We ran r2SCAN on hexagonal YCo3Ni2 [P6/mmm] (parallel spin alignment) (remark: doubtful) and found that its volume is 13.7 Å³/atom.
We ran PBEsol on orthorhombic MnFe2Si3 [Cmmm] (at the lattice parameters of MnFe2Ge3) and found that its bulk modulus is 125 GPa.
When monoclinic Pb2HgZnSe4 [Pm] is calculated with B1WC, the calculated band gap is 1.70 eV.
We ran PBEsol on orthorhombic BaNb2O6 [Pmma] (+1.6% (010) biaxial strain, out-of-plane dimension fixed) (remark: doubtful: the result may have an error that comes from the set-up or the analysis) and found that its mean electron effective mass is 0.63 m_e.
When tetragonal Hf5W4 [I4/mmm] is calculated with r2SCAN, the formation energy is 0.09 eV/atom.
When rhombohedral ScRh2Ga4 [R-3m] is calculated with r2SCAN, the volume is 15.9 Å³/atom.
We ran PBEsol on cubic TiMnCoSn [F-43m] and found that its volume is 13.4 Å³/atom.
We ran SG4 on triclinic C10H10O4Te2 [P-1] (at 1 GPa) (remark: doubtful) and found that its mean electron effective mass is 1.68 m_e.
We ran HSE06 on cubic RbKZnSe [F-43m] and found that its calculated band gap is 2.40 eV.
When tetragonal Ba2CaNAs [P4/mmm] is calculated with r2SCAN, the density is 4.700 g/cm³, the mean distance to the nearest neighbour is 2.778 Å and the lattice constant c is 4.813 Å.
We ran r2SCAN on monoclinic SrO4 [C2/c] (under +1.2% shear between [100] and [010]) and found that its calculated band gap is 0.00 eV.
We ran TASK on R-Nb2O5 (+2% (010) biaxial strain, out-of-plane dimension fixed) and found that its mean electron effective mass is 0.77 m_e. As measured, unstrained Nb2O5 (phase not stated) has an electron mass of 3 m_e (density-of-states).
When cubic ZnPd2In [Fm-3m] is calculated with LDA, the formation energy is -0.53 eV/atom.
We ran HSE06+D3 on rhombohedral CS14 [R-3m] and found that its calculated smallest direct gap is 3.775 eV, its hole mass (harmonic mean over directions) is 2.889 m_e and its median energy of the optical transitions is 8.357 eV.
When trigonal HfS2 [P-3m1] (at the lattice parameters of HfSe2) is calculated with r2SCAN+D3(BJ), the lowest optical phonon at the zone centre (negative if imaginary) is 142.5 cm⁻¹.
We ran HSE06 on SnSi3S8 [C2] and found that its calculated smallest direct gap is 3.516 eV.
We ran PBEsol on monoclinic CdMnS2 [Cm] ((100)-plane biaxial strain: +1%) and found that its net magnetic moment is 0.00 μB/atom.
When triclinic Ba2LaRuO6 [P-1] is calculated with r2SCAN+rVV10, the net magnetic moment is 0.30 μB/atom.
We ran r2SCAN on TaNiGa2 [P4/mmm] and found that its volume is 14.2 Å³/atom.
When monoclinic HfZrSi4C6 [Cm] is calculated with r2SCAN, the calculated smallest direct gap is 0.666 eV.
When hexagonal Zr3S [P6322] is calculated with r2SCAN, the shear modulus (Hill average) is 39.70 GPa, the Young's modulus (Hill average) is 106.9 GPa, the elastic constant C11 is 166.5 GPa, the elastic constant C12 is 87.23 GPa, the elastic constant C13 is 94.90 GPa and the elastic constant C33 is 158.6 GPa.
When triclinic Mg2SiGeO6 [P1] is calculated with LDA, the calculated smallest direct gap is 0.732 eV.
We ran BEEF-vdW on rhombohedral ZnPb3S4 [R-3m] and found that its hole mass (harmonic mean over directions) is 0.208 m_e.
We ran Stillinger-Weber (force field) on Cd4ZnSTe4 [R3m] and found that its volume is 30.9 Å³/atom.
We ran r2SCAN on monoclinic Li3MgRu4Zn4 [Cm] and found that its mean distance from the Ru site to its 12 nearest neighbours is 2.717 Å.
We ran PBEsol on orthorhombic LaFeO3 [Imma] ((001)-plane biaxial strain: +0.8%) (remark: doubtful) and found that its volume is 11.2 Å³/atom. Experiment gives unstrained LaFeO3 (Pnma) a volume of 12.11 Å³/atom (diffraction).
When tetragonal Sc3Ru2Ga [P4/mmm] ((001)-plane biaxial strain: -2%) is calculated with TM, the density of states within about 0.2 eV of the Fermi level is 0.476 states/eV per atom, the energy relative to the unstrained cell is 10.09 meV/atom and the mean in-plane stress, positive in tension is -4.595 GPa.
When CuAuIn [Imma] is calculated with PET-OMat-S (machine-learned potential), the bulk modulus is 81 GPa.
We ran PET-OMat-S (machine-learned potential) on VNi [P4/mmm] and found that its bulk modulus is 193 GPa.
We ran HSE06+BSE on tetragonal SrCdW2O8 [I-4] and found that its binding energy of the lowest direct exciton is 0.700 eV, its energy of the lowest bright exciton is 3.916 eV and its refractive index at 589 nm with excitons is 2.076.
We ran r2SCAN on Ti3Zr3VBi2 [P-62m] and found that its volume is 20.9 Å³/atom.
When scheelite-type ErAsO4 is calculated with HSE06, the net magnetic moment is 0.50 μB/atom.